Computed values

| compound | space group | theory | volume [Å³ per atom] | expt. |
|---|---|---|---|---|
| Cu2CdSiO4 | Ama2 | r2SCAN | 12 | - |
| A15 Mo3Pt | - | PBEsol | 15 | volume 15.50 Å³/atom (diffraction) |
| intermetallic Mo4PtNi | P2/m | MACE-MPA-0 (machine-learned potential) | 15 | - |
| WOBr2I2 | P-1 | r2SCAN+rVV10 | 28 | - |